chalcopyrite ZnSnP2 (I-42d), (112) surface by r²SCAN+rVV10 (remark: may be polar) => surface energy 1.15 J m-2
Sc3Fe7B2 (R-3m) by r²SCAN => intermediate-to-maximum principal plasma frequency ratio 0.65, flat-surface absorptance averaged over the solar spectrum 41 %, light transmittance τv of a layer of thickness 10 nm under daylight illumination 24 %, plasmonic figure of merit −ε′/ε″ at 633 nm 0.17, optical reflectivity at a wavelength of 633 nm 58 %, polarised reflectance contrast ΔR at 633 nm 0 points
Tl2PbZrS4 (C2/c) by r²SCAN => incompressibility 44 GPa
Mg₃Pd₄Bi (R3̄m) by r²SCAN+rVV10 => incompressibility 107 GPa
chalcopyrite BeSiAs₂, elements: Be and Si by r²SCAN => ΔE for the lowest-energy Be↔Si site swap 0.99 eV
Y₄P₃Se (I4/mmm) by r²SCAN => ΔEf -1.98 eV per atom
orthorhombic bismuth vanadate by r²SCAN => incompressibility 89 GPa [observed: BiVO4 (C2/c): bulk modulus = 150 GPa]
HgCrTeO6 (C2/c), (112) surface by r²SCAN => surface energy 0.52 J m-2
Ba2HgI6 (P21/c) by r²SCAN+rVV10 => static dielectric constant ε0 12.9
OsSbTe (P21/c), (100) surface by r²SCAN+rVV10 => ionization potential 5.00 eV
Ag₂AsSe₃ (P2₁/c) by r²SCAN+rVV10 => density 6.10 g/cm³, E_hull (compound itself excluded from the hull) 73 meV/atom, cohesive energy of the solid 2.97 eV per atom
Mg₂OS (Pmmn) by HSE06 with spin-orbit coupling, on the junction's k-mesh => calculated energy gap Eg of the crystal forming the junction (spin-orbit interaction included) 4.36 eV
Cu₂PS₄ (I4̄2m) by r²SCAN => V/N 19.5 Å³ per atom
PrMo2Si2C (P4/mmm) by r²SCAN (remark: 4f moments left out) => magnetization M 0.00 μB/atom
Cu2PSe4 (I-42m) by r²SCAN => magnetization M 0.00 μB/atom
cubic zinc telluride, gap: G0W0, wavelength: 589, thickness: 100 by r²SCAN with independent particles and G0W0's gap, at long wavelengths => static refractive index in the independent-particle approximation 2.65, Δn(ω→0) in the IPA 0.000 [observed: refractive index = 2.719 (at 2000 nm, 293 K, recommended fit to published measurements)]
NaCd₄P₃ (R3̄m) by perturbation theory (r²SCAN) => ε∞ used in AMSET 11.5
Sc₃MgIn (Cmcm) by r²SCAN => density 3.95 g/cm³, E_hull (compound itself excluded from the hull) 19 meV/atom, cohesive energy of the solid 3.53 eV per atom, D(EF) 0.66 per eV per atom
Y3Ni2Cu9 (Immm) by r²SCAN => ΔEf -0.19 eV per atom
Pa₃Ru₉B₂ (P3̄m1) by r²SCAN => shear modulus 104 GPa, modulus of elasticity 274 GPa
Sr₂Ag₃In (Cm) by phonons alone in r²SCAN, at 300 K => r2SCAN electron mean free path at 300 K 5.2 nm
silicon monotelluride (Cmc2₁) by r²SCAN+D4 => phonon thermal conductivity κph in the direction where it is highest, from the Boltzmann equation with r2SCAN at 300 K 14.32 W m-1 K-1, increase in lattice thermal conductivity on isotopic purification at 300 K (dispersion-corrected r2SCAN) 4.89 %
ScNb2O6 (P21/c) by r²SCAN => shear modulus 88 GPa, modulus of elasticity 229 GPa
Y2CoSi2 (C2/m) by r²SCAN => density 5.15 g/cm³, E_hull (compound itself excluded from the hull) 19 meV/atom, cohesive energy of the solid 5.23 eV per atom, D(EF) 0.53 per eV per atom